Computed values

1. MgSiF6 (R-3): r2SCAN+rVV10 volume 12 Å³/atom
2. SrFeO$_3$ (strontium ferrate(IV)) (No. 166): DFT-r2SCAN largest atomic magnetic moment 3.51 μB, volume magnetization μ$_{0M}$ 0.61 T, magnitude of the spin polarisation of the Fermi-level density of states 100 %, energy of the lowest non-ferromagnetic order relative to the ferromagnetic state 16 meV per magnetic atom [experimental value: SrFeO3 (Pm-3m): saturation moment per atom 0.7 μB (in a saturating field, 4 K, pulsed-field magnetization along [111]); SrFeO3 (cubic perovskite, Pm-3m): ordered moment 2.7 μB (for Fe, spiral order, near-stoichiometric oxygen)]
3. K2Li4Mn3S6 (Cmm2): DFT-r2SCAN total magnetic moment per atom 0.3 Bohr magnetons per atom
4. BaSiF$_6$ (barium fluorosilicate) (No. 166): DFT-r2SCAN D$_{calc}$ 4.44 g/cm³, decomposition energy ΔE$_d$ (compound minus competing phases) -159 meV/atom, cohesive energy 5.34 eV atom⁻¹ [experimental value: density 4.279 g/cm³]
5. CuHf$_5$Sb$_2$ (No. 140): DFT-r2SCAN total magnetic moment per atom 0.0 Bohr magnetons per atom
6. Ba$_2$BC$_3$N$_3$ (No. 44): DFT-r2SCAN volume 20 Å³/atom
7. Ba2LaCuInO7 (I4mm): DFT-r2SCAN D$_{calc}$ 6.73 g/cm³, decomposition energy ΔE$_d$ (compound minus competing phases) 53 meV/atom, cohesive energy 5.12 eV atom⁻¹, DOS at the Fermi level 0.19 per eV per atom
8. Mn$_2$KRbF$_6$ (No. 225): r2SCAN+U volume 15 Å³/atom
9. ZnCsAsO$_4$ (No. 33): r2SCAN+rVV10 total magnetic moment per atom 0.0 Bohr magnetons per atom
10. SrSi$_2$O$_5$ (No. 31): DFT-HSE06 calculated band gap E$_g$ 6.5 eV
11. ZnLi$_2$B$_2$O$_5$ (No. 4): DFT-HSE06 calculated minimum direct band gap 6.52 eV, D$_{calc}$ 3.77 g/cm³, decomposition energy ΔE$_d$ (compound minus competing phases) 36 meV/atom
12. MgZr (Pm-3m): DFT-r2SCAN volume 22 Å³/atom
13. ThTe$_3$ (thorium tritelluride) (No. 11): r2SCAN+rVV10 volume 36 Å³/atom
14. InTeI (No. 156): r2SCAN+rVV10 volume 40 Å³/atom [experimental value: InTeI (P21/c): volume 38.96 Å³/atom (diffraction)]
15. CuGaTe$_2$ (copper gallium telluride) (No. 33): DFT-r2SCAN volume 27 Å³/atom
16. CoFeCrGe (No. 119): DFT-r2SCAN incompressibility 165 GPa
17. Na3CoAl2O6 (C2/m): DFT-r2SCAN total magnetic moment per atom 0.0 Bohr magnetons per atom
18. RhNi (No. 187): DFT-r2SCAN ΔH$_f$ 0.1 eV atom⁻¹
19. BiMnO3 (P4mm): r2SCAN+rVV10 largest atomic magnetic moment 3.31 μB, volume magnetization μ$_{0M}$ 0.77 T, magnitude of the spin polarisation of the Fermi-level density of states 87 %, energy of the lowest non-ferromagnetic order relative to the ferromagnetic state 94 meV per magnetic atom [experimental value: BiMnO3 (monoclinic perovskite, C2): ordered moment 3.2 μB (for Mn, 20 K, neutron powder diffraction); BiMnO3 (phase not stated): saturation moment per atom 0.72 μB (polycrystal, bulk)]
20. DyPt2Sb (Pnma): DFT-PBE D$_{calc}$ 13.43 g/cm³, DOS at the Fermi level 0.23 per eV per atom
21. RhOF (No. 84), gap: HSE06, wavelength: 589, thickness: 500: r2SCAN with independent particles and HSE06's gap ion-clamped dielectric constant within the independent-particle approximation (IPA) 7.72
22. Ni$_2$BaAsP (No. 129): DFT-r2SCAN total magnetic moment per atom 0.0 Bohr magnetons per atom
23. K7As3 (R-3m): DFT-HSE06 ΔH$_f$ -0.4 eV atom⁻¹
24. SnSe (tin monoselenide) (No. 160): DFT-HSE06 calculated minimum direct band gap 0.19 eV [experimental value: SnSe (orthorhombic layered Pmcn, Pnma): smallest direct gap 1.05 eV (300 K, polarised white-light reflection/transmission)]